Computed values

graphitic ZnO
functional: DFT-PBEsol
V/N: 11.3 Å³/atom
measured: ZnO (P63mc): volume = 11.90 Å³/atom (293 K, diffraction)

YZn<sub>2</sub>Si (Amm2), with the lattice vectors of YZn<sub>2</sub>Ga
functional: r2SCAN+SOC
density of states within about 0.2 eV of the Fermi energy: 0.286 states/eV per atom

Cd<sub>4</sub>SSe<sub>2</sub>Te (Cmmm)
functional: SevenNet-l3i5 (machine-learned potential)
V/N: 24.2 Å³/atom

wurtzite CdS, ε_[0001] = +2%, uniaxial
functional: DFT-r2SCAN
calculated smallest valence-to-conduction band gap at the same k-point: 1.544 eV
measured: unstrained CdS (wurtzite, P63mc): band gap = 2.5 eV (bulk)